Calculated properties

Task: estimate the GGA-PBEsol result for Ca3VCAs2 (space group P-6m2).
Answer: density 3.668 g/cm³, average distance from each atom to its closest neighbor 2.563 Å, unit-cell edge length a 3.679 Å, c-axis length 12.86 Å and mean bond length between the V site and its 3 nearest neighbours 2.124 Å

Task: estimate the LDA result for cubic SnAgLi$_{2}$ (space group F$\bar{4}$3m).
Answer: ΔH$_{f}$ -0.44 eV atom⁻¹

Task: estimate the SCAN result for a 2D sheet of ZrS$_{2}$ (+1.5% uniaxial strain along a shortest lattice vector).
Answer: electron affinity 5.25 eV

Q: What does GGA-PBEsol give for orthorhombic ordered InP$_{0.25}$Sb$_{0.75}$ (space group Pmm2)?
A: The ΔH$_{f}$ is -0.08 eV atom⁻¹.

Q: What does GGA-PBE give for SiC3 (space group Imm2)?
A: The calculated band-gap energy is 0.42 eV.

Q: What does r²SCAN give for MgZnO2 (space group P3m1) (+4.5% shear strain between [1-100] and [11-20])?
A: The strain energy per atom is 3.417 meV/atom and the τ$_{shear}$ is 2.065 GPa.

Task: estimate the optB88-vdW result for orthorhombic SnSi$_{2}$Ge$_{3}$ (space group Imm2).
Answer: frequency of the lowest Γ-point optical mode (negative values denote imaginary frequencies) 61.69 1/cm

Q: What does GGA-PBE give for InGaNSb (space group R3m) (+1.6% biaxial strain in the (0001) plane)?
A: The near-Fermi-level density of states (DOS, window half-width ≈ 0.2 eV) is 0.207 states/eV per atom.

Q: What does GGA-PBE give for rhombohedral AlBNAs (space group R3m) (-2.25% biaxial strain in the (0001) plane, other dimensions held)?
A: The strain energy per atom is 16.27 meV/atom and the mean in-plane stress σ$_{∥}$ (positive = tensile) is -9.653 GPa.

Q: What does GFN1-xTB (tight binding) give for tetragonal ordered InP$_{0.5}$As$_{0.5}$ (space group P$\bar{4}$m2) (-3% biaxial strain in the (001) plane)?
A: The average volume per atom is 26.6 A^3/atom.

Q: What does GGA-PBE give for orthorhombic HfAl$_{2}$PbO$_{6}$ (space group Imm2) (-3% biaxial strain in the (010) plane)?
A: The m$_{h}$* (harmonic average over directions) is 1.345 m0 and the mean in-plane stress σ$_{∥}$ (positive = tensile) is -9.273 GPa.

Q: What does GGA-PBEsol give for As (space group Pm-3m)?
A: The average Fermi velocity is 16.83 10⁵ m/s.

Task: estimate the HSE06@PBE result for vacancy-ordered double perovskite SnCs$_{2}$Cl$_{6}$ (space group Fm$\bar{3}$m).
Answer: calculated band-gap energy 3.97 eV
Experiment gives it a band gap of 3.9 eV (vacancy-ordered double perovskite).

Task: estimate the LDA result for SnGeTe2 (space group P4mm) (remark: doubtful: it relaxed to a cell whose proportions differ from the given one's by over 8%).
Answer: near-Fermi-level density of states (DOS, window half-width ≈ 0.2 eV) 0.569 states/eV per atom and average Fermi velocity 5.775 10⁵ m/s

Task: estimate the GGA-PBEsol result for tetragonal Sc$_{2}$YN$_{3}$ (space group P4/mmm) (+1.5% biaxial strain in the (100) plane, other dimensions held).
Answer: calculated band-gap energy 0.00 eV

Task: estimate the PET-OMat-S (machine-learned potential) result for LaIrSi3 (space group I4mm).
Answer: average volume per atom 18.3 A^3/atom
When it is measured, the volume is 18.04 Å³/atom (diffraction).

Task: estimate the GGA-PBE result for rhombohedral ordered Sn$_{0.25}$Si$_{0.75}$ (space group R3m).
Answer: calculated band-gap energy 0.25 eV

Q: What does GGA-PBE give for Nb4AsP3 (space group Cm) (+2% biaxial strain in the (001) plane) (remark: doubtful)?
A: The near-Fermi-level density of states (DOS, window half-width ≈ 0.2 eV) is 0.157 states/eV per atom.

Task: estimate the GGA-PBEsol result for rhombohedral ordered Ge$_{1.5}$Si$_{1.5}$N$_{4}$ (space group R$\bar{3}$m) (+1.2% uniaxial strain along [0001]).
Answer: unit-cell edge length a 5.625 Å, c-axis length 14.04 Å, density 5.362 g/cm³, average distance from each atom to its closest neighbor 1.890 Å, smallest first-neighbour distance of germanium 1.872 Å and longest Ge–neighbour distance in the first coordination sphere 1.969 Å

Task: estimate the PET-OMAD-S+D3(BJ) (machine-learned potential) result for hexagonal Cd$_{2}$MgTe$_{3}$ (space group P6$_{3}$mc).
Answer: isotropic shear modulus μ (Hill approximation) 11.06 GPa, E$_{VRH}$ 30.53 GPa, stiffness matrix element C11 58.02 GPa, stiffness matrix element C12 37.82 GPa, stiffness matrix element C13 30.53 GPa and stiffness matrix element C33 67.14 GPa

Q: What does GGA-PBE give for KAg2NbS4 (space group I-42m)?
A: The calculated band-gap energy is 0.90 eV.

Task: estimate the GGA-PBE result for tetragonal TiCaSrO$_{4}$ (space group I4mm) (remark: doubtful).
Answer: effective mass of electrons 0.62 m0

Task: estimate the GGA-PBEsol result for a 2D sheet of SnGeSb$_{4}$Te$_{8}$.
Answer: calculated E$_{g}$^dir 0.369 eV

Q: What does PET-OMat-S (machine-learned potential) give for monoclinic CoRh (space group Pm)?
A: The average volume per atom is 12.7 A^3/atom.

Task: estimate the revTPSS result for In2GaAlP4 (space group I-4).
Answer: average volume per atom 23.0 A^3/atom

Q: What does r²SCAN give for monoclinic IrMoGe$_{2}$ (space group P2$_{1}$)?
A: The mean bond length between the Ir site and its 13 nearest neighbours is 2.838 Å.

Q: What does PET-OMat-S (machine-learned potential) give for Sc2InGa3N6 (space group Pm) (+1.5% biaxial strain in the (010) plane)?
A: The strain energy per atom is 5.986 meV/atom and the mean in-plane stress σ$_{∥}$ (positive = tensile) is 5.366 GPa.

Task: estimate the MACE-MPA-0 (machine-learned potential) result for orthorhombic CuAuO$_{4}$ (space group Amm2) (remark: doubtful: it relaxed to a cell whose proportions differ from the given one's by over 8%).
Answer: ΔH$_{f}$ -0.02 eV atom⁻¹

Task: estimate the GGA-PBEsol result for delta′-NbN (space group P63/mmc).
Answer: resistivity–mean free path product in the basal plane 24.44 10⁻¹⁶ Ω m² and (ρλ)_c 16.72 10⁻¹⁶ Ω m²

Q: What does GGA-PBEsol give for TaVCN (space group R3m)?
A: The average volume per atom is 9.8 A^3/atom.

Q: What does r²SCAN give for tetragonal ordered Hf$_{0.75}$Zr$_{0.25}$O$_{2}$ (space group P$\bar{4}$2m)?
A: The calculated band-gap energy is 4.95 eV.

Task: estimate the GGA-PBEsol result for Cu3In5 (space group Pm) (-1% biaxial strain in the (001) plane).
Answer: near-Fermi-level density of states (DOS, window half-width ≈ 0.2 eV) 0.350 states/eV per atom, strain energy per atom 1.381 meV/atom and mean in-plane stress σ$_{∥}$ (positive = tensile) -0.970 GPa